crystal  symmetry  system  functional  remark  atomic volume [Å³/atom]  experimental value
RhNiAl₂  Fm-3m, no. 225  -  SCAN+rVV10  -  12  -
Ni3Pd3Sn2  P21/m  -  SG4  -  14  -
Zr₃Ge₄  Cmcm, no. 63  biaxially strained by +2% in the (100) plane  DFT-PBEsol  -  19  -
Ta₅Pb  Cmmm, no. 65  -  DFT-HSE06  -  19  -
Pd₃Se₄  C2/m, no. 12  -0.5% uniaxial strain parallel to [100]  PET-MAD-S 1.6 (machine-learned potential)  -  20  -
Cd3LaZr2  P4/mmm  -  rVV10  -  24  -
NiAl  P213  -  DFT-PBEsol  -  12  NiAl (Pm-3m): volume = 11.96 Å³/atom (diffraction)
GeSi₄  I4₁/amd, no. 141  -  DFT-PBEsol  -  21  -
Mn₂CoPdNi₂  P4/mmm, no. 123  4 GPa  DFT-r2SCAN  -  12  -
Pb₃Hg₄Se₂Te₅  R3m, no. 160  -  DFT-r2SCAN  -  38  -
ZrOTe  P63mc  -  r²SCAN+D3(BJ)  -  20  -
CH₄N₂O  P2₁2₁2, no. 18  0.5 GPa  r²SCAN+D3(BJ)  -  8  -
GeBi₂S₂Te₂  Pmm2, no. 25  -  DFT-HSE06  -  31  -
PbCaSn₂O₆  P4/mmm, no. 123  -  DFT-r2SCAN  -  13  -
Ni₃Co  P6₃/mmc, no. 194  biaxially strained by -1.2% in the (0001) plane  DFT-r2SCAN  -  10  -
Ti₃VC₂P₂  P-3m1, no. 164  -  DFT-HSE06  -  12  -
Co4PtNi  P-6m2  -  DFT-PBEsol  -  11  -
Hg₂CdSTe₂  I-4m2, no. 119  -  PET-MAD-S 1.6 (machine-learned potential)  -  32  -
Mn₄Co₂PbSi  P-4m2, no. 115  -  PET-OMat-S (machine-learned potential)  doubtful: it relaxed to a cell whose proportions differ from the given one's by over 8%  13  -
InGa3Tl4Se8  P3m1  +0.5% biaxial strain in the (0001) plane  rev-vdW-DF2  -  29  -
TiZrCN  P4/mmm  -  DFT-PBEsol  -  11  -
LiBi  R-3m, no. 166  -  DFT-PBEsol  -  23  -
RuIn₃  P4₂/mnm, no. 136  -  DFT-HSE06  -  22  -
Ag₂CuPS₄  I-42m, no. 121  -  DFT-r2SCAN  -  20  -